First-principles data

- Ga4PAsSb2 (space group Pmm2): LAK calculated electronic band gap 0.87 eV
- MoWS2Se2 (space group Cm): r²SCAN+rVV10 average volume per atom 19.4 Å3/atom
- Nb2Ti2CN2 (space group Imm2), lattice fixed to that of Nb2Mo2CN2: DFT-r2SCAN electrical resistivity at 300 K 46.9 μΩ·cm
- C38-type MnAlGe, under uniaxial strain of +1% in the [001] direction: DFT-r2SCAN average volume per atom 14.9 Å3/atom; vs experiment: unstrained MnAlGe (P4/nmm): volume 15.15 Å³/atom (diffraction)
- Ba2SrBi2 (space group P-3m1): DFT-PBEsol average volume per atom 43.1 Å3/atom
- AlB2-type HfB2, +1.5% (10-10) biaxial strain: OFR2 average volume per atom 10.1 Å3/atom; vs experiment: unstrained HfB2 (P6/mmm): volume 9.90 Å³/atom (diffraction)
- 4H-Cu (space group P63/mmc): DFT (LDA) average volume per atom 10.9 Å3/atom; vs experiment: Cu (Fm-3m): volume 11.81 Å³/atom (diffraction)
- SbRhF6 (space group R-3): DFT (LDA) ΔHf -2.08 eV/atom
- Cu2CdSnSeTe3 (space group Cm), +1.5% uniaxial strain along [010]: DFT-PBEsol (remark: without LO-TO splitting) ω_max(Γ) 201 cm⁻¹
- BaSrCu2Ga2 (space group P-3m1), lattice fixed to that of BaSrPd2Ga2: DFT-PBEsol electrical resistivity at 300 K 39.5 μΩ·cm
- Sc3Pd2Mg (space group P4/mmm), on the lattice of Sc3Pd2Zn: DFT-HSE06 calculated electronic band gap 0.00 eV
- Pb4CGe3 (space group P-4m2), -1.5% biaxial strain in the (001) plane: DFT (LDA) DOS near EF (about ±0.2 eV) 0.245 states/eV per atom